First-principles data

Task: estimate the DFT-LDA result for ordered WS1.25Se0.75 (P3m1) (-2% biaxial strain parallel to (0001)).
Answer: directionally averaged hole effective mass (harmonic mean) 1.015 m_0

Q: What does r2SCAN meta-GGA give for TaGe (Fm-3m) (cell parameters taken from HfGe)?
A: The calculated bandgap energy is 0.0 eV.

Q: What does DFT-LDA give for Ga6P4SbAs (Pm) ((001) in-plane biaxial strain of -3.6%, no out-of-plane cell relaxation)?
A: The calculated Eg^dir is 0.356 eV.

Q: What does r2SCAN meta-GGA give for Zr3TaAl2C2 (P3m1) (+0.75% uniaxial strain along [0001])?
A: The cell volume per atom is 17 A^3/atom.

Task: estimate the DFT-LDA result for MnI2 (C2/m) (+2.4% [010] uniaxial strain).
Answer: net spin moment 0.0 Bohr magnetons per atom

Q: What does DFT (PBEsol) give for InAlN2 (P3m1)?
A: The electron effective mass m* is 0.15 m_0.

Task: estimate the DFT-LDA result for AuAgPb3 (C2) (-4.5% uniaxial strain along [001]).
Answer: calculated bandgap energy 0.0 eV

Task: estimate the DFT (PBE) result for SnZnNiFe (P4mm).
Answer: cell volume per atom 15 A^3/atom

Q: What does MACE-MPA-0 (machine-learned potential) give for ordered Mg0.5Zn0.5Te (R3m) (-1.5% [11-20] uniaxial strain)?
A: The cell volume per atom is 32 A^3/atom.

Task: estimate the DFT (PBEsol) result for LiC (Immm) ((001) in-plane biaxial strain of +2.4%, no out-of-plane cell relaxation) (remark: without LO-TO splitting).
Answer: ω_max(Γ) 1869 cm-1
In the lab, unstrained LiC (Immm) shows a highest zone-centre phonon of 1872 cm⁻¹ (powder, Raman at room temperature).

Task: estimate the DFT (PBEsol) result for AlAuS2 (R3m).
Answer: ρ_calc 5.554 g/cm³, average nearest-neighbor distance 2.301 Å, lattice constant a 4.008 Å, c-axis length 18.57 Å and average distance from the S site to its 4 nearest neighbors 2.431 Å

Q: What does DFT (PBE) give for a sheet of ReMoS4 (cell parameters taken from MoReSe4)?
A: The near-Fermi-level density of states (DOS, window half-width ≈ 0.2 eV) is 0.468 states/eV per atom.

Task: estimate the AM05 result for MgCu2-type Al2Ca.
Answer: near-Fermi-level density of states (DOS, window half-width ≈ 0.2 eV) 0.464 states/eV per atom

Task: estimate the r2SCAN meta-GGA result for AlN (Fm-3m).
Answer: bulk modulus 277 GPa
Measurements on it find a bulk modulus of 304 GPa (shock compression equation of state).

Task: estimate the WC result for FeCrAs2 (P-3m1) (+0.5% biaxial strain parallel to (0001)).
Answer: near-Fermi-level density of states (DOS, window half-width ≈ 0.2 eV) 0.662 states/eV per atom, ⟨vF⟩ 3.359 10⁵ m/s, spin polarization near EF 42.19 % and highest spin magnetic moment among all atomic sites 2.477 μ_B

Task: estimate the DFT (PBEsol) result for ordered Ga0.75Al0.25Sb (P-4m2).
Answer: calculated bandgap energy 0.3 eV

Q: What does DFT (PBE) give for NbTaO5 (Immm) (at 4.5 GPa)?
A: The largest O–ligand distance in the first coordination shell is 2.190 Å and the volume strain εV is -2.063 %.

Q: What does DFT (PBEsol) give for ordered Hf0.25Ti0.75O2 (Cmmm) (-1.5% biaxial strain parallel to (100))?
A: The cell volume per atom is 11 A^3/atom.

Task: estimate the rev-vdW-DF2 result for AgPO3 (R3m).
Answer: lattice constant a 5.510 Å, c-axis length 7.799 Å, ρ_calc 4.539 g/cm³ and average nearest-neighbor distance 1.693 Å

Q: What does TPSS give for Ti2NbHfSi4 (Pmm2)?
A: The near-Fermi-level density of states (DOS, window half-width ≈ 0.2 eV) is 0.579 states/eV per atom.

Task: estimate the GW (G0W0@PBE) result for GaInCu2O4 (P-3m1).
Answer: calculated Eg^dir 2.314 eV

Q: What does r2SCAN meta-GGA give for SnAs2Te4 (I-4m2)?
A: The ρ_calc is 6.150 g/cm³, the average nearest-neighbor distance is 2.904 Å, the lattice constant a is 5.950 Å, the c-axis length is 11.88 Å and the average distance from the As site to its 6 nearest neighbors is 2.948 Å.

Q: What does DFT-LDA give for anti-Ruddlesden-Popper Ba4Sb2O?
A: The bulk modulus is 45 GPa.

Q: What does GW (G0W0@PBE) give for ZnO (F-43m) ((111) in-plane biaxial strain of -1.5%, no out-of-plane cell relaxation)?
A: The calculated Eg^dir is 1.766 eV.
Experimentally, unstrained ZnO (zinc blende, F-43m) has a band gap of 3.27 eV.